DFT results

Compound & Symmetry & Case & Theory & Remark & Result & lab value \\
\hline
Ca2 O6 Sn1 Ti1 & Pmm2, no. 25 & - & HSE & - & calculated min. direct gap 5.025 eV & - \\
Ga1 P1 & F$\bar{4}$3m, no. 216 & keeping the GaAs lattice & MACE-MPA-0 (machine-learned potential) & - & bulk modulus B$_0$ 42 GPa & unstrained Ga1 P1 (zincblende, F-43m): bulk modulus = 88 GPa \\
C12 Cd1 Li1 & P6/mmm, no. 191 & - & GFN1-xTB (tight binding) & - & C$_{33}$ 31.77 GPa; C$_{44}$ 1.95 GPa & - \\
SnCN2 & R-3m & - & r²SCAN & - & V/N 16.2 Å³/atom & - \\
Ge3 N8 Si3 & Pm, no. 6 & - & GGA-PBE & - & average electron effective mass 0.36 mₑ & - \\
O9 Sn1 Sr3 Ti2 & P$\bar{3}$m1, no. 164 & - & MACE-MPA-0 (machine-learned potential) & - & arithmetic mean of the Voigt and Reuss shear moduli 95.81 GPa; modulus of elasticity (Hill average) 239.9 GPa; C$_{11}$ 288.6 GPa; C$_{12}$ 98.62 GPa; C$_{13}$ 98.38 GPa; C$_{33}$ 282.6 GPa & - \\
SrRuO3 & I4/mcm & -0.5% biaxial strain in the (001) plane & GGA-PBEsol & - & V/N 11.8 Å³/atom & unstrained SrRuO3 (Pnma): volume = 12.08 Å³/atom (diffraction) \\
Al1 B2 N3 & Cmcm, no. 63 & under an applied pressure of 4 GPa & HSE06@PBE & - & calculated min. direct gap 4.307 eV & - \\
Heusler LuCu$_2$In & - & under an applied pressure of 5 GPa & PET-MAD-S 1.6 (machine-learned potential) & without LO-TO splitting & highest-frequency Γ mode without LO–TO splitting 179 1/cm & - \\
Pd1 Se1 & P4$_2$/m, no. 84 & - & GGA-PBE & - & near-Fermi-level density of states (DOS, window half-width ≈ 0.4 eV) 0.215 states/eV per atom & - \\
AlIn3O6 & R3 & +0.8% biaxial strain in the (0001) plane & PET-OMat-S (machine-learned potential) & - & E$_{strain}$ 1.614 meV/atom; average of the two in-plane principal stresses (tension taken as positive) 2.702 GPa & - \\
Ge1 Mg4 O8 Si1 & P3m1, no. 156 & - & TPSS & - & calculated min. direct gap 4.242 eV & - \\
Mg1 O4 Sn1 Zn2 & P$\bar{4}$2m, no. 111 & - & SevenNet-0 (machine-learned potential) & - & V/N 14.1 Å³/atom & - \\
Mo1 Se1 Te1 & R3m, no. 160 & +1.5% [1$\bar{1}$00]/[0001] shear strain & PBE+D3(BJ) & doubtful & average electron effective mass 0.54 mₑ & - \\
GaS & P63mc & +3.38% shear strain between [1-100] and [11-20] & PBE+D3(BJ) & - & hole eff. mass (directional harmonic avg.) 0.403 mₑ; E$_{strain}$ 3.200 meV/atom; shear stress 1.413 GPa & - \\
rutile FeF$_2$ & P4$_2$/mnm, no. 136 & - & r²SCAN & - & calculated min. direct gap 1.277 eV & - \\
B5 N2 P3 & Imm2, no. 44 & - & GFN1-xTB (tight binding) & without LO-TO splitting & highest-frequency Γ mode without LO–TO splitting 920 1/cm & - \\
Nb1 O8 Ti1 Zr2 & P$\bar{4}$m2, no. 115 & - & PW91 & doubtful: it includes the strain energy of another functional's geometry & ΔE$_f$ -3.07 eV/atom & - \\
In2PAs & P-4m2 & - & GGA-PBE & doubtful & C$_{44}$ 34.36 GPa; Voigt-Reuss-Hill Poisson ratio ν$_{VRH}$ 0.297; empirically predicted hardness H$_V$ 3.787 GPa; longitudinal acoustic velocity (polycrystalline average) 4.200 km/s; speed of sound (shear waves, polycrystal) 2.256 km/s; Debye characteristic temperature from elastic data 246.2 K & - \\
Al1 Ga1 In1 P3 & P3m1, no. 156 & (0001)-plane biaxial strain: -3% & GFN1-xTB (tight binding) & - & V/N 22.3 Å³/atom & - \\
Fe7 Mn1 & Cmmm, no. 65 & - & GGA-PBEsol & - & cell parameter a 2.778 Å; lattice parameter b 3.930 Å; lattice parameter c 15.82 Å; mass per unit volume 8.575 g/cm3; mean nearest-neighbor separation 2.406 Å; d$_{min}$(Mn–first shell) 2.406 Å & - \\
WMoSe6 & P4mm & - & GGA-PBEsol & - & ΔE$_f$ 0.20 eV/atom & - \\
Cu2 Mg1 & I4/mmm, no. 139 & uniaxial strain ∥ [100]: -1.5% & WC & doubtful & E$_{strain}$ -0.433 meV/atom & - \\
inverse spinel MgGa$_2$O$_4$ & Imma, no. 74 & +2.25% [001] uniaxial strain, lateral dimensions fixed & GGA-PBEsol & - & E$_{strain}$ 3.952 meV/atom; stress along the uniaxial loading direction (positive for tension) 5.909 GPa & - \\
Mo2 N4 Nb1 Zr1 & P2/m, no. 10 & (001)-plane biaxial strain: -0.75% & rev-vdW-DF2 & - & near-Fermi-level density of states (DOS, window half-width ≈ 0.2 eV) 0.311 states/eV per atom & - \\
CdZnTe2 & R3m & - & PBE0@PBE & - & calculated bandgap 2.25 eV & - \\
Ge5Si3 & Amm2 & at 5 GPa & GFN1-xTB (tight binding) & - & V/N 22.1 Å³/atom & - \\
Ba2 O6 Sn1 Zr1 & P4/mmm, no. 123 & - & LDA & - & V/N 14.1 Å³/atom & - \\
3R-TaS$_2$ & R3m, no. 160 & - & PBE+D3(BJ) & - & DOS at the Fermi level 0.773 states/eV per atom; ⟨v$_F$⟩ 2.778 10⁵ m/s & - \\
In1 Te1 & C2/m, no. 12 & +1.5% biaxial (001) strain at constant perpendicular cell length & PBE+D3(BJ) & - & mean nearest-neighbor separation 2.908 Å; d$_{min}$(Te–first shell) 2.923 Å; longest Te–X distance (X = first-shell neighbor) 2.952 Å & - \\
Bi2 Ge1 S2 Te2 & I$\bar{4}$m2, no. 119 & under an applied pressure of 2 GPa & GGA-PBE & - & cell parameter a 5.939 Å; lattice parameter c 10.94 Å; mass per unit volume 6.974 g/cm3; mean nearest-neighbor separation 2.820 Å; d$_{min}$(Bi–first shell) 2.815 Å; longest Bi–X distance (X = first-shell neighbor) 3.149 Å & - \\
Ge1 N4 Si1 Zn2 & Pc, no. 7 & - & PBE+D3 & - & average electron effective mass 0.26 mₑ & - \\